According to r2SCAN+D4, rock-salt EuS (Fm-3m) has a C33 of 147 GPa, a C44 of 30.1 GPa and a C66 of 30.1 GPa. In experiments on EuS (Fm-3m), the C44 is 27.3 GPa (NaCl type, single crystal). According to HSEsol, tetragonal NaBH₄ (No. 137) has an a of 4.267 angstrom and a c lattice constant of 5.781 angstrom. Measurements on it find a = 4.354, c = 5.907 Å (tetragonal, 78 K, body-centred cell, X-ray diffraction). At the rVV10 level, B2 RuGa (Pm-3m) shows a formation enthalpy of -0.2 eV atom⁻¹. Experiment gives it a formation enthalpy of -70.8 kJ/mol, or -0.367 eV per atom (give or take 0.024, by direct synthesis calorimetry). According to OFR2, 1T-TiSe₂ has a formation enthalpy of -1.2 eV atom⁻¹.